Calculated properties

- HfTi3N4 in Cmmm, +2.25% shear strain between [100] and [010]: PBE density of states within about 0.2 eV of the Fermi energy 0.416 states/eV per atom
- B1 InN: AM05 (remark: doubtful) density of states within about 0.2 eV of the Fermi energy 0.010 states/eV per atom
- Pt$_2$TiSe$_6$ in P$\bar{3}$m1, +2.4% strain along [1$\bar{1}$00], no Poisson relaxation: PBE+D3(BJ) density of states within about 0.2 eV of the Fermi energy 0.285 states/eV per atom, strain energy 5.347 meV per atom, axial stress under uniaxial loading (tensile positive) 3.481 GPa
- Cu2NiPbS4 in I-4, -1.6% uniaxial strain along [001]: revTPSS density of states within about 0.2 eV of the Fermi energy 0.613 states/eV per atom
- GdN in Fm$\bar{3}$m: PBEsol+U density of states within about 0.2 eV of the Fermi energy 0.045 states/eV per atom, electron spin polarization in an energy window around E$_F$ 89.81 %, largest local magnetic moment (spin contribution) 7.029 Bohr magnetons [experiment: GdN (Fm-3m): ordered moment = 7 μB (film, 79.4 nm, for Gd, SQUID saturation magnetisation)]
- TaWSe$_3$Te in P3m1, ε$_{biax}$ = +2.4% in the (0001) plane: rev-vdW-DF2 density of states within about 0.2 eV of the Fermi energy 0.474 states/eV per atom, strain energy 14.44 meV per atom, average in-plane normal stress (+ tensile, − compressive) 4.214 GPa
- VFeBa$_2$O$_6$ in Pmm2, -0.8% axial strain in the [100] direction: PBEsol density of states within about 0.2 eV of the Fermi energy 0.274 states/eV per atom, electron spin polarization in an energy window around E$_F$ -39.44 %, largest local magnetic moment (spin contribution) 3.182 Bohr magnetons, strain energy 0.463 meV per atom, axial stress under uniaxial loading (tensile positive) -1.556 GPa
- Nb$_2$S$_2$SeTe in P3m1: PBE density of states within about 0.2 eV of the Fermi energy 0.908 states/eV per atom
- MnCoFe$_2$ in P2/m: LDA density of states within about 0.2 eV of the Fermi energy 1.558 states/eV per atom, Fermi-surface average of v$_F$ 2.097 10⁵ m/s, electron spin polarization in an energy window around E$_F$ 5.39 %, largest local magnetic moment (spin contribution) 2.029 Bohr magnetons
- Nb3TaCN3 in Pmm2, on the lattice of Nb3VCN3: r²SCAN density of states within about 0.2 eV of the Fermi energy 0.434 states/eV per atom
- beta-Pt$_2$Si, +3% axial strain in the [1$\bar{1}$00] direction: PBE density of states within about 0.2 eV of the Fermi energy 0.196 states/eV per atom
- LaTh in Pm$\bar{3}$m: LDA+SOC density of states within about 0.2 eV of the Fermi energy 2.113 states/eV per atom, Fermi-surface average of v$_F$ 3.246 10⁵ m/s